PET-OMat-S (machine-learned potential) run on CoCuAl2 (#67) (remark: without LO-TO splitting) finished: highest-frequency Γ mode without LO–TO splitting = 501 cm^-1
DFT-PBEsol run on ScAlN2 (C2/m) (remark: without LO-TO splitting) finished: highest-frequency Γ mode without LO–TO splitting = 712 cm^-1
PET-OMAD-S (machine-learned potential) run on Sr2Mg2SiGa (#11) (remark: without LO-TO splitting) finished: highest-frequency Γ mode without LO–TO splitting = 261 cm^-1
DFT-r2SCAN run on galena (PbS) (Fm-3m) (remark: without LO-TO splitting) finished: highest-frequency Γ mode without LO–TO splitting = 47 cm^-1; vs lab value: highest zone-centre phonon = 65 cm⁻¹ (at 300 K)
SevenNet-l3i5 (machine-learned potential) run on Co2Pd2Ni3 (#160) (remark: without LO-TO splitting) finished: highest-frequency Γ mode without LO–TO splitting = 343 cm^-1
DFT-PBEsol run on SrLaFeSnO6 (#7) (remark: not the ground state; without LO-TO splitting) finished: highest-frequency Γ mode without LO–TO splitting = 657 cm^-1
DFT-PBEsol run on CaAuHg3 (I4mm) (remark: without LO-TO splitting) finished: highest-frequency Γ mode without LO–TO splitting = 143 cm^-1
WC run on MgZnGa (#107) (remark: without LO-TO splitting) finished: highest-frequency Γ mode without LO–TO splitting = 267 cm^-1
DFT-HSE06 run on TaCoSi (R-3m) (remark: without LO-TO splitting) finished: highest-frequency Γ mode without LO–TO splitting = 364 cm^-1
SevenNet-l3i5 (machine-learned potential) run on TiIr2 (I41/amd) (remark: without LO-TO splitting) finished: highest-frequency Γ mode without LO–TO splitting = 253 cm^-1
DFT-PBEsol run on Ca2I3Br (P-3m1) (remark: without LO-TO splitting) finished: highest-frequency Γ mode without LO–TO splitting = 153 cm^-1
MACE-MPA-0 (machine-learned potential) run on ZrNi2Cd5 (#139) (remark: without LO-TO splitting) finished: highest-frequency Γ mode without LO–TO splitting = 180 cm^-1
MACE-MPA-0 (machine-learned potential) run on ReO3 (P6/mmm), on the lattice of WO3 (remark: without LO-TO splitting) finished: highest-frequency Γ mode without LO–TO splitting = 835 cm^-1
r²SCAN+D3(BJ) run on C14H10Br4FeS9 (#2), at 4 GPa (remark: without LO-TO splitting) finished: highest-frequency Γ mode without LO–TO splitting = 3164 cm^-1
DFT-PBEsol run on Ta5W4Mo (P4/mmm) (remark: without LO-TO splitting) finished: highest-frequency Γ mode without LO–TO splitting = 231 cm^-1
SevenNet-0 (machine-learned potential) run on Ba2RuCoO6 (#225) (remark: without LO-TO splitting) finished: highest-frequency Γ mode without LO–TO splitting = 534 cm^-1
SevenNet-l3i5 (machine-learned potential) run on Cs2WBr4I2 (#139) (remark: without LO-TO splitting) finished: highest-frequency Γ mode without LO–TO splitting = 176 cm^-1
DFT-PBEsol run on Cd2SnGeP2Sb2 (#5) (remark: without LO-TO splitting) finished: highest-frequency Γ mode without LO–TO splitting = 315 cm^-1
DFT-PBEsol run on CaBrCl (Cmmm) (remark: without LO-TO splitting) finished: highest-frequency Γ mode without LO–TO splitting = 231 cm^-1
DFT-PBEsol run on LaYO3 (P3m1) (remark: without LO-TO splitting) finished: highest-frequency Γ mode without LO–TO splitting = 492 cm^-1
DFT-PBEsol run on VNiSi (#189) (remark: not the ground state; without LO-TO splitting) finished: highest-frequency Γ mode without LO–TO splitting = 446 cm^-1
MACE-MPA-0 (machine-learned potential) run on Co6Cu (#12) (remark: without LO-TO splitting) finished: highest-frequency Γ mode without LO–TO splitting = 253 cm^-1
PET-MAD-S 1.6 (machine-learned potential) run on MgY3Ga2 (#123) (remark: without LO-TO splitting) finished: highest-frequency Γ mode without LO–TO splitting = 225 cm^-1
DFT-PBEsol run on CaLaIrZn (Amm2) (remark: without LO-TO splitting) finished: highest-frequency Γ mode without LO–TO splitting = 200 cm^-1
DFT-r2SCAN run on lead telluride (#186), on the lattice of HgTe (remark: without LO-TO splitting) finished: highest-frequency Γ mode without LO–TO splitting = 167 cm^-1; vs lab value: unstrained PbTe (rocksalt, Fm-3m): highest zone-centre phonon = 31.46 cm⁻¹ (296 K, inelastic neutron scattering)
EAM (force field) run on Zr2Co2Cu (#15) (remark: doubtful: it relaxed to a cell whose proportions differ from the given one's by over 8%; without LO-TO splitting) finished: highest-frequency Γ mode without LO–TO splitting = 300 cm^-1
DFT-PBEsol run on PbB2ZrO6 (#148) (remark: without LO-TO splitting) finished: highest-frequency Γ mode without LO–TO splitting = 1222 cm^-1
PET-MAD-S 1.6+D3(BJ) (machine-learned potential) run on SbO2IF8 (P21/c), at 8 GPa (remark: without LO-TO splitting) finished: highest-frequency Γ mode without LO–TO splitting = 871 cm^-1
DFT-PBEsol run on Zr2Fe2Cu (#15) (remark: without LO-TO splitting) finished: highest-frequency Γ mode without LO–TO splitting = 306 cm^-1
PET-MAD-S 1.6+D3(BJ) (machine-learned potential) run on C36H30N4 (P-1), at 2 GPa (remark: without LO-TO splitting) finished: highest-frequency Γ mode without LO–TO splitting = 3276 cm^-1
PET-OMat-S (machine-learned potential) run on Ba2BiH (#129) (remark: without LO-TO splitting) finished: highest-frequency Γ mode without LO–TO splitting = 779 cm^-1
rVV10 run on C6H8Cl2N2Ni (#13), at 6 GPa (remark: without LO-TO splitting) finished: highest-frequency Γ mode without LO–TO splitting = 3187 cm^-1